Simulation summary

Mo2SeS3 (P3m1); hybrid DFT (HSE06); calculated E_gap: 1.17 eV; vs lab value: Mo2SeS3 (alloy, P63/mmc): optical gap 1.79 eV (1 layer, photoluminescence)
Ti3WO8 (Pm); r²SCAN+U; calculated E_gap: 0.55 eV
BaCuGaP2 (P21/c); hybrid DFT (HSE06); calculated E_gap: 0.78 eV
BaMg3O4 (P4/nmm); DFT (r2SCAN); calculated E_gap: 3.44 eV
CrF3 (R-3c); PBE0; calculated E_gap: 6.02 eV
Si3PF (Cmc21); hybrid DFT (HSE06); calculated E_gap: 1.58 eV
Co3B2 (P21/c); DFT (r2SCAN); calculated E_gap: 0.00 eV
Be4SiN4 (P63mc); hybrid DFT (HSE06); calculated E_gap: 3.45 eV